Computed values

chalcopyrite CdSb<sub>2</sub>Si, calculated at 600 K
functional: r2SCAN+rVV10
κ<sub>L</sub> along a: 2.5 W/m·K
κ<sub>L</sub>,b: 2.5 W/m·K
κ<sub>L</sub> along c: 2.4 W/m·K

NaBa3TaO6 (R-3c), at 300 K
functional: r2SCAN
κ<sub>L</sub> along a: 3.4 W/m·K
κ<sub>L</sub>,b: 3.4 W/m·K
κ<sub>L</sub> along c: 3.7 W/m·K

silver palladium chromium oxide AgPdCrO<sub>4</sub> (Imma), calculated at 300 K
functional: r2SCAN+U
κ<sub>lat</sub>: 6.6 W/m·K
lattice thermal conductivity without isotope scattering: 6.7 W/m·K
κ<sub>lat</sub> (grain size 100 nm): 4.8 W/m·K
thermal diffusivity due to phonons: 2.5 mm²/s
isochoric heat capacity per unit volume: 2.67 MJ/(m³ K)
anharmonic linewidth/frequency (heat-capacity-weighted, %): 1.2

Ge<sub>2</sub>SeTe (R3m), calculated at 300 K
functional: r2SCAN+rVV10
κ<sub>L</sub> along a: 4.0 W/m·K
κ<sub>L</sub>,b: 4.0 W/m·K
κ<sub>L</sub> along c: 0.68 W/m·K
measured: Ge2SeTe (alloy, R3m): thermal conductivity 1 W/(m K) (300 K, less the electrons' part)

inverse spinel Co<sub>2</sub>CuO<sub>4</sub> (Imma), calculated at 300 K
functional: r2SCAN+U
κ<sub>L</sub> along a: 45 W/m·K
κ<sub>L</sub>,b: 42 W/m·K
κ<sub>L</sub> along c: 40 W/m·K

NiSeS (P213), at 300 K
functional: r2SCAN
κ<sub>lat</sub>: 7.4 W/m·K
lattice thermal conductivity without isotope scattering: 7.7 W/m·K
κ<sub>lat</sub> (grain size 100 nm): 4.8 W/m·K
thermal diffusivity due to phonons: 3.3 mm²/s
isochoric heat capacity per unit volume: 2.26 MJ/(m³ K)
anharmonic linewidth/frequency (heat-capacity-weighted, %): 0.89

arsenopyrite-type RuSbTe, calculated at 300 K
functional: r2SCAN
κ<sub>L</sub> along a: 18 W/m·K
κ<sub>L</sub>,b: 18 W/m·K
κ<sub>L</sub> along c: 18 W/m·K

FNSi (Pmn2<sub>1</sub>), calculated at 600 K
functional: r2SCAN+rVV10
κ<sub>L</sub> along a: 25 W/m·K
κ<sub>L</sub>,b: 2.2 W/m·K
κ<sub>L</sub> along c: 19 W/m·K

Al<sub>2</sub>CdS<sub>3</sub>Se (P1), calculated at 600 K
functional: r2SCAN
κ<sub>lat</sub>: 3.0 W/m·K
lattice thermal conductivity without isotope scattering: 3.0 W/m·K
κ<sub>lat</sub> (grain size 100 nm): 1.7 W/m·K
thermal diffusivity due to phonons: 1.7 mm²/s
isochoric heat capacity per unit volume: 1.70 MJ/(m³ K)
anharmonic linewidth/frequency (heat-capacity-weighted, %): 2.9

Zr2N2S (P-3m1), at 600 K
functional: r2SCAN
κ<sub>L</sub> along a: 9.1 W/m·K
κ<sub>L</sub>,b: 9.1 W/m·K
κ<sub>L</sub> along c: 4.3 W/m·K

barium strontium aluminum oxide BaSrAl<sub>4</sub>O<sub>8</sub> (Imm2), calculated at 300 K
functional: r2SCAN
κ<sub>L</sub> along a: 3.7 W/m·K
κ<sub>L</sub>,b: 3.8 W/m·K
κ<sub>L</sub> along c: 3.7 W/m·K

yttrium zinc manganese oxide Y<sub>2</sub>ZnMnO<sub>6</sub> (P2<sub>1</sub>/c), calculated at 600 K
functional: r2SCAN+U
κ<sub>L</sub> along a: 2.7 W/m·K
κ<sub>L</sub>,b: 2.6 W/m·K
κ<sub>L</sub> along c: 2.8 W/m·K

AgScZrS4 (Imma), at 300 K
functional: r2SCAN
κ<sub>lat</sub>: 2.3 W/m·K
lattice thermal conductivity without isotope scattering: 2.3 W/m·K
κ<sub>lat</sub> (grain size 100 nm): 1.6 W/m·K
thermal diffusivity due to phonons: 1.3 mm²/s
isochoric heat capacity per unit volume: 1.71 MJ/(m³ K)
anharmonic linewidth/frequency (heat-capacity-weighted, %): 2.8

sodium copper oxide NaCuO (I4/mmm), calculated at 300 K
functional: r2SCAN
κ<sub>lat</sub>: 5.2 W/m·K
lattice thermal conductivity without isotope scattering: 5.3 W/m·K
κ<sub>lat</sub> (grain size 100 nm): 3.7 W/m·K
thermal diffusivity due to phonons: 2.2 mm²/s
isochoric heat capacity per unit volume: 2.35 MJ/(m³ K)
anharmonic linewidth/frequency (heat-capacity-weighted, %): 1.7

MgSiO3 (Pbca), at 600 K
functional: r2SCAN
κ<sub>L</sub> along a: 5.2 W/m·K
κ<sub>L</sub>,b: 3.3 W/m·K
κ<sub>L</sub> along c: 2.7 W/m·K

calcium zirconium oxide Ca<sub>2</sub>ZrO<sub>4</sub> (Pbam), calculated at 300 K
functional: r2SCAN
κ<sub>L</sub> along a: 6.8 W/m·K
κ<sub>L</sub>,b: 6.4 W/m·K
κ<sub>L</sub> along c: 13 W/m·K